Compound; Symmetry; System; Functional; Result; expt.
yttrium tantalate; P2₁; +2% equibiaxial strain in (001), other strain components zero; revPBE; average electron effective mass 1.41 m_e; -
GaN; P-6m2; -; DFT (PBEsol); formation energy per atom 0.3 eV/atom; GaN (P63mc): formation enthalpy -160 kJ/mol (298 K, thermochemical tables)
Ni₆BAs₂; P-62m; -; DFT-LDA; lowest optical phonon frequency at Γ (imaginary shown as negative) 144.3 cm^-1; -
ordered InP₀.₅As₀.₅; P-4m2; +2% [001] uniaxial strain; GFN1-xTB (tight binding); lowest optical phonon frequency at Γ (imaginary shown as negative) 35.28 cm^-1; -
RbKCa₂F₆; Fm-3m; +1% [001] uniaxial strain; r2SCAN meta-GGA; volume per atom 18 A^3/atom; -
ordered AlAs₀.₅Sb₀.₅; P3m1; -; r2SCAN meta-GGA; lowest optical phonon frequency at Γ (imaginary shown as negative) 61.79 cm^-1; -
SnCdO2; P4mm; on the lattice of SnZnO2; optB88-vdW; theoretical min. direct gap 1.032 eV; -
RbSrCoO₃; Cmce; -; PBE+U; maximum local spin moment 2.880 μB; -